DFT results

compound  symmetry  case  functional  remark  result  measured
CdIn2SiAs2P2  Fmm2  -  LDA  -  hole mass (harmonic mean over directions) 0.134 m_e; highest zone-centre vibration of the computed cell 444.4 cm⁻¹; energy of mixing from CdIn2SiAs4 and CdIn2SiP4 in the I-42m structure 5.656 meV/atom  -
Pt3Ru  No. 139  constrained to the RuIr3 lattice  r2SCAN  -  resistivity times mean free path, ρλ (in the basal plane) 4.796 10⁻¹⁶ Ω m²; resistivity times mean free path, ρλ (along c) 8.695 10⁻¹⁶ Ω m²  -
AuBiGe  No. 156  -  HSE06  -  density of states within about 0.2 eV of the Fermi level 0.332 states/eV per atom; mean Fermi velocity 10.07 10⁵ m/s  -
Cu2O  No. 224  at p = 4 GPa  r2SCAN  without LO-TO splitting  highest zone-center phonon frequency 678 cm⁻¹  Cu2O (cuprite, Pn-3m) at ambient pressure: highest zone-centre phonon 605 cm⁻¹ (single crystal, infrared reflectance with Kramers-Kronig transformation)
Mg3BN3  P4/mmm  -  r2SCAN  -  volume 11 Å³ per atom  Mg3BN3 (P63/mmc): volume 12.46 Å³/atom (diffraction)
Ag2Hf  No. 191  -  HSE06  doubtful: it includes the strain energy of another functional's geometry  formation energy 0.1 eV per atom  -
AuInMg2  No. 123  -  LDA  -  density of states within about 0.2 eV of the Fermi level 0.317 states/eV per atom; mean Fermi velocity 12.09 10⁵ m/s  -
BaPd  No. 194  -  r2SCAN  -  formation energy -0.6 eV per atom  -
MgPb2SSe2  No. 36  -  r2SCAN  -  volume 28 Å³ per atom  -
PtTi3  No. 223  -  PBEsol  -  lowest optical phonon at the zone centre (negative if imaginary) 117.7 cm⁻¹  -
CuIn2AsSe2  I-4m2  -  SOGGA  -  formation energy -0.3 eV per atom  -
BaO2Zn  No. 63  -  HSE06  -  computed smallest direct gap 3.850 eV  -
CN2Si  No. 31  -  PBEsol  -  volume 9 Å³ per atom  -
Ge2V  No. 180  -  r2SCAN  -  density 7.534 g/cm³; mean distance to the nearest neighbour 2.584 Å; lattice constant a 4.778 Å; lattice constant c 6.562 Å; mean distance from the V site to its 10 nearest neighbours 2.690 Å  a = 4.806, c = 6.634 Å (C40 (CrSi2 type), metastable, synthesized at high pressure, X-ray powder diffraction)
Hf5Zn  No. 189  -  r2SCAN  -  lowest optical phonon at the zone centre (negative if imaginary) 69.51 cm⁻¹  -
La3Tl3S3TeSe2  Cm  -  PBEsol  -  computed band gap 1.5 eV  -